Computed values

According to DFT-PBEsol, hcp Y (space group P63/mmc) (at 4.5 GPa) has a DOS near EF (about ±0.2 eV) of 1.839 states/eV per atom.
At the PET-OMat-S (machine-learned potential) level, δ-MoN (space group P63mc) shows a mean atomic volume of 10.1 Å³ per atom. In experiments on MoN (P63mc), the volume is 10.01 Å³/atom (diffraction).
At the DFT-PBEsol level, BaPCl (space group Cc) (-3% biaxial strain in the (001) plane) shows a calculated lowest direct bandgap of 0.712 eV.
According to PBE0, cubic CuAlCr4S8 (space group F-43m) (under biaxial strain of +1.5% in the (001) plane) has a net spin moment of 0.86 μ_B/atom.
According to DFT-r2SCAN, B2 ScAl (space group Pm-3m) (under biaxial strain of +4.5% in the (111) plane) (remark: without LO-TO splitting) has a highest phonon wavenumber at q = 0 (without LO–TO splitting) of 291 cm-1.
At the PBE+D3(BJ) level, trigonal VSnSe4 (space group P-3m1) shows a net spin moment of 0.19 μ_B/atom.
According to Tersoff (force field), silicon-XII has a mean atomic volume of 18.2 Å³ per atom. When Si (Fd-3m) is measured, the volume is 20.02 Å³/atom (298 K, diffraction).
At the DFT-PBEsol level, hexagonal V3Pb (space group P6_3/mmc) (under biaxial strain of -0.5% in the (0001) plane) shows a mean atomic volume of 15.6 Å³ per atom. In experiments on unstrained V3Pb (Pm-3n), the volume is 15.04 Å³/atom (diffraction).
According to PBE+D3(BJ), NbReS3Te (space group P3m1) has an E_form of -0.68 eV/atom.
At the PET-MAD-S 1.6 (machine-learned potential) level, monoclinic B8N7P (space group Cm) shows a lowest ω_opt(Γ) (< 0 if imaginary) of 304.9 cm-1.
At the r2SCAN+D3(BJ)-ATM level, β-GaSe (space group P63/mmc) shows a bulk modulus of 30 GPa. In the lab, GaSe (P-6m2) shows a bulk modulus of 34 GPa (give or take 2, by compression).
According to SCAN, MgAs2O5 (space group Cmcm) (remark: doubtful: it includes the strain energy of another functional's geometry) has an E_form of -1.61 eV/atom.